When RhPS4 (C2/m) is calculated with DFT-PBE, the ΔEf is -0.36 eV/atom.
We ran DFT-r2SCAN on Zr5PbBi2 (Ama2) and found that its calculated band-gap energy is 0.00 eV.
We ran DFT-r2SCAN on BaSrYTaO₆ (F-43m) and found that its ΔEf is -3.44 eV/atom.
We ran DFT-r2SCAN on Tl₂CdGeTe₄ (I-42m) and found that its optical dielectric constant calculated with r2SCAN is 11.97.
We ran r2SCAN+U on MnV₂O₅ (Cmcm) and found that its density is 4.30 g/cm3.
When α-zirconium (P6₃/mmc) is calculated with DFT-PBE, the rigidity modulus is 34.7 GPa and the elastic modulus (E) is 93 GPa. In experiments on it, the shear modulus is 33 GPa (hexagonal) and the Young's modulus is 98 GPa (hcp).
When CaNi4B (P6/mmm) is calculated with DFT-r2SCAN, the bulk modulus is 151 GPa.
We ran DFT-PBE on La₃Ni₂Zn₆ (Immm) and found that its ΔEf is -0.33 eV/atom.
We ran r2SCAN+rVV10 on CsTa₃S₆ (P-62m) and found that its cell volume per atom is 25.5 A^3/atom.
When NaOsF₆ (R-3) is calculated with r2SCAN+rVV10, the calculated smallest direct gap is 2.18 eV.
When RbAuCl₃ (I4/mmm) is calculated with DFT-PBE, the magnetic moment is 0.00 μB per atom.
We ran DFT-r2SCAN on Sc₃OsCl₃ (P2₁/m) and found that its ΔEf is -1.59 eV/atom.
When AsP (P2₁3) is calculated with DFT-PBE, the magnetic moment is 0.00 μB per atom.
When SiAsH (R-3) is calculated with DFT-r2SCAN, the density is 3.20 g/cm3, the ΔE vs. competing phases is 44 meV/atom and the energy of cohesion is 3.33 eV/atom.
We ran DFT-r2SCAN on LiInTe2 (I4/mcm) and found that its ΔEf is -0.63 eV/atom.
We ran DFT-PBE on alpha-sodium metaaluminate and found that its magnetic moment is 0.00 μB per atom.
When K2Tl2Al3F13 (P21/c) is calculated with r2SCAN+rVV10, the bulk modulus is 45 GPa.
When Li₂MnF₆ (lithium hexafluoromanganate(IV)) (P-3m1) is calculated with DFT-r2SCAN, the cell volume per atom is 10.0 A^3/atom. Experimentally, it has a volume of 10.44 Å³/atom (diffraction).
When Er₃Ni₂Al₂Si₂ (Amm2) (wavelength: 633, thickness: 10) is calculated with DFT-PBEsol, the lowest principal plasma energy is 2.63 eV, the intermediate principal plasma energy normalized to the largest is 0.97, the reflectance (633 nm) is 53 %, the localized surface plasmon resonance quality factor −ε1/ε2 at 633 nm is 0.00, the L* is 77 and the CIELAB a* is -1.
When LiSbS₂ (C2/m) is calculated with DFT-HSE06, the calculated band-gap energy is 2.18 eV.
When NH₄HPBr₃ (P-1) is calculated with r2SCAN+D4, the density is 2.77 g/cm3 and the ΔE vs. competing phases is 32 meV/atom.
When ScTh₂PSe₄ (C2/c) is calculated with r2SCAN+rVV10, the calculated band-gap energy is 0.81 eV.
When BaAg₂Sn₂ (I4/mmm) is calculated with DFT-PBE, the ΔEf is -0.41 eV/atom.
When Ba₄CaZr₃O₁₁ (Amm2) is calculated with DFT-r2SCAN, the cell volume per atom is 16.4 A^3/atom.